Q: What does PBEsol give for double perovskite Sr2CoReO6?
A: The largest on-site spin moment is 2.310 μB.

Task: estimate the r²SCAN result for the BaMnP2S8 (10-10) surface (P-3, #147) (10.0 Å film).
Answer: largest on-site spin moment 3.528 μB

Q: What does PBEsol give for Cs2CuMnCl6 (I4/mmm, #139)?
A: The largest on-site spin moment is 3.705 μB.

Task: estimate the r2SCAN+rVV10 result for the TiVCoAl (110) surface (F-43m, #216) (6.3 Å film) (remark: doubtful).
Answer: largest on-site spin moment 2.322 μB

Q: What does PBEsol give for RbUO3 (Pm-3m)?
A: The largest on-site spin moment is 0.851 μB.
In experiments on it, the ordered moment is 0.2 μB (for U, roughly, at a low temperature, by neutron diffraction, on a powder).

Task: estimate the DD-PBE0 result for Sr substituting for Y in orthorhombic LaYO3 (Pnma) (1 in 8) (remark: doubtful: the run may have ended in a false, metastable or unconverged electronic or spin state).
Answer: largest on-site spin moment 0.203 μB

Q: What does r²SCAN give for the Cs2UBr6 (111) surface (Fm-3m, #225) (19.1 Å film)?
A: The largest on-site spin moment is 2.088 μB.

Task: estimate the WC result for a neutral Si vacancy (site 8 of 11) in SnSi11 (Pm) (24-atom cell).
Answer: largest on-site spin moment 0.017 μB

Task: estimate the PBEsol result for KAgRuF6 (P312, #149).
Answer: largest on-site spin moment 1.234 μB

Q: What does LDA+U give for CaVF4 (I41md, #109)?
A: The largest on-site spin moment is 2.644 μB.

Q: What does r²SCAN give for Ge-site W in rutile GeO2 (1 in 16) (remark: doubtful)?
A: The largest on-site spin moment is 0.990 μB.

Task: estimate the r²SCAN result for K3ReH6 (Fm-3m, #225).
Answer: largest on-site spin moment 1.914 μB

Q: What does vdW-DF-C09 give for the Na2CrF4 (010) surface (P21/c, #14) (18.7 Å film)?
A: The largest on-site spin moment is 3.679 μB.

Task: estimate the r²SCAN result for H4FeNBr3 (P63, #173).
Answer: largest on-site spin moment 3.611 μB

Q: What does r²SCAN give for K16Au4TeCl11 (I4/mmm, #139)?
A: The largest on-site spin moment is 0.683 μB.

Task: estimate the r²SCAN result for FePtO3 (Cmmm).
Answer: largest on-site spin moment 3.752 μB